Within PBEsol, ordered Al0.5Ga0.5N [Pmc2_1, No. 26] is found to have a shear modulus (Hill average) of 113.1 GPa, a Young's modulus (Hill average) of 284.6 GPa, a Poisson's ratio (Hill average) of 0.258, a Vickers hardness (empirical estimate) of 17.08 GPa and a longitudinal speed of sound in a polycrystal of 8.550 km/s. Tl3SbS3 [R3m, No. 160] was studied in HSE06, where its calculated band gap equals 2.07 eV. Measurements on it find a band gap of 1.78 eV (optical spectroscopy). Within PBEsol, Au2InZn3 [P-4m2] is found to have a lowest optical phonon at the zone centre (negative if imaginary) of 40.65 cm⁻¹. Within SevenNet-l3i5 (machine-learned potential), Sr6SiGeO2 [Imm2, No. 44] (pressurized to 2 GPa) is found to have a volume of 25.0 Å³/atom. Within HSE06, hcp iron (+0.75% equibiaxial strain in (11-20)) (remark: without LO-TO splitting) is found to have a highest zone-center phonon frequency of 328 cm-1. indium monoselenide (InSe) [I4/mmm, No. 139] was studied in rev-vdW-DF2, where its density of states within about 0.2 eV of the Fermi level equals 0.180 states/eV per atom, its mean Fermi velocity equals 4.907 10⁵ m/s and its energy relative to the R3m structure equals 26.92 meV/atom. RbHO [Cmc2_1, No. 36] was studied in evGW0@r2SCAN, where its calculated band gap equals 6.71 eV. Within RS-DDH, TiPt2S3Se3 [Cm, No. 8] (-1.5% equibiaxial strain in (001)) is found to have a calculated band gap of 0.82 eV. PtIr2CuAl4 [P4mm, No. 99] was studied in PBEsol, where its phonon-limited resistivity at 300 K equals 18.1 μΩ cm. CaZr2Ir2 [I4/mmm] was studied in PET-OMAD-S (machine-learned potential) (remark: without LO-TO splitting), where its highest zone-center phonon frequency equals 238 cm-1. Li2PdCu9 [P-3m1, No. 164] was studied in PBEsol, where its longitudinal speed of sound in a polycrystal equals 4.849 km/s, its transverse speed of sound in a polycrystal equals 2.358 km/s and its elastic Debye temperature equals 347.2 K. Within PET-OMAD-S (machine-learned potential), CdAgPt2In2 [P-4m2, No. 115] is found to have an elastic constant C44 of 10.17 GPa, a Poisson's ratio (Hill average) of 0.449, a longitudinal speed of sound in a polycrystal of 3.236 km/s, a transverse speed of sound in a polycrystal of 0.982 km/s and an elastic Debye temperature of 120.9 K. Within DD-RSH-CAM, Sc2S3 [R-3] is found to have a calculated smallest direct gap of 3.273 eV. When Sc2S3 (Fddd) is measured, the band gap is 2.8 eV. Within r2SCAN, VTiCN [R3m, No. 160] (pressurized to 5 GPa) is found to have a density of states within about 0.2 eV of the Fermi level of 0.401 states/eV per atom and a mean Fermi velocity of 4.456 10⁵ m/s. Within PBEsol+SOC, LaFe2Si2 [I4/mmm, No. 139] is found to have a density of states within about 0.2 eV of the Fermi level of 0.687 states/eV per atom. Within PBEsol, VRu2Zn [P4/mmm] (at 16 GPa) is found to have a lowest optical phonon at the zone centre (negative if imaginary) of 98.65 cm⁻¹. 4H-ZnS [P63mc] (+1.6% uniaxial strain along [0001]) was studied in WC, where its volume equals 19.2 Å³/atom. Experimentally, unstrained ZnS (4-layer polytype, P63mc) has a volume of 19.81 Å³/atom (diffraction). Ra4SO3 [C2/m, No. 12] was studied in HSE06, where its mean electron effective mass equals 0.31 m_e. Ba2LaBiO6 [R-3, No. 148] was studied in PBEsol, where its volume equals 16.8 Å³/atom. LuAP (LuAlO3) [P2_1/m, No. 11] was studied in LDA, where its formation energy equals -3.59 eV/atom. NaLiAu2F8 [C2/m, No. 12] (+3.6% biaxial strain parallel to (001), zero out-of-plane strain) was studied in HSE06, where its lowest optical phonon at the zone centre (negative if imaginary) equals -110.9 cm⁻¹. Within HSE06, Pt2Sn [I4/mmm, No. 139] is found to have a calculated band gap of 0.00 eV. Within HSE06+D3(BJ), 3R-NbSe2 [R3m] (+1% biaxial strain in the (0001) plane) (remark: without LO-TO splitting) is found to have a highest zone-center phonon frequency of 303 cm-1. HgCu3S3Te [R3m, No. 160] was studied in r2SCAN, where its density equals 6.234 g/cm³, its mean distance to the nearest neighbour equals 2.321 Å, its lattice constant a equals 3.764 Å, its lattice constant c equals 40.06 Å and its mean distance from the Cu site to its 4 nearest neighbours equals 2.291 Å.